Computed values

- Nb3MnO6 (space group No. 182): r2SCAN average volume per atom 12 Å³/atom; vs measured: Nb3MnO6 (Immm): volume 11.77 Å³/atom (298 K, diffraction)
- GaZrSc2 (space group No. 164): r2SCAN (remark: the magnetic order is undecided) magnetic moment 0.2 μB per atom